First-principles data

HSE06 hybrid DFT run on tetragonal Cu6ZnFe2Si3S12 in I-4, tetragonal finished: computed band gap = 2.50 eV
r2SCAN meta-GGA run on kagome-staircase Mn3V2O8 finished: density = 4.33 g/cm³, energy above competing phases = -13 meV/atom, cohesive energy = 5.58 eV/atom
r2SCAN meta-GGA run on hexagonal Nb2Mn3Al(11-22) surface in P6_3/mmc, hexagonal finished: work function = 4.07 eV
r2SCAN+rVV10 run on PtSnSe in P213 finished: density = 10.47 g/cm³, energy above competing phases = 8 meV/atom, cohesive energy = 4.74 eV/atom
r2SCAN, from the optical spectrum run on tetragonal Th2Rh2Cd in P4/mbm, tetragonal finished: plasma energy of the free electrons = 3.73 eV
Boltzmann equation in r2SCAN, with Lu's mass set to 88.9 run on LuAlO3 in Pnma, temperature: 300, mass of: Lu, mass: 88.9 finished: mean lattice thermal conductivity at 300 K by the Boltzmann equation in r2SCAN, with one element's mass changed = 11.64 W/(m K), lattice thermal conductivity in its best direction at 300 K by the Boltzmann equation in r2SCAN, with one element's mass changed = 12.22 W/(m K), lattice thermal conductivity in its worst direction at 300 K by the Boltzmann equation in r2SCAN, with one element's mass changed = 10.74 W/(m K), ratio of the best direction's lattice thermal conductivity to the worst's at 300 K by the Boltzmann equation in r2SCAN, with one element's mass changed = 1.14, mean lattice thermal conductivity with one isotope of each element at 300 K by the Boltzmann equation in r2SCAN, with one element's mass changed = 11.66 W/(m K), mean width of the phonons, as a share of their frequency, at 300 K by the Boltzmann equation in r2SCAN, with one element's mass changed = 1.41 %
r2SCAN meta-GGA run on Heusler Co2FeIn in Fm-3m, cubic finished: volume = 13.1 Å³/atom; vs experiment: volume = 11.67 Å³/atom (diffraction)
Eliashberg theory (on r2SCAN's linear response, with PBEsol's spin-orbit correction) run on BaPd4Bi2 in I4/mcm finished: Sommerfeld coefficient γ in r2SCAN, with any correction for spin-orbit coupling = 18.17 mJ/(mol K²), superconducting temperature by anisotropic Eliashberg theory in r2SCAN, with any correction for spin-orbit coupling = 2.7 K, electron-phonon coupling λ = 0.88, superconducting temperature by isotropic Eliashberg theory = 2.6 K, spread of the superconducting gap over the Fermi surface in r2SCAN, with any correction for spin-orbit coupling = 25 %, London penetration depth without defects in r2SCAN, with any correction for spin-orbit coupling = 77 nm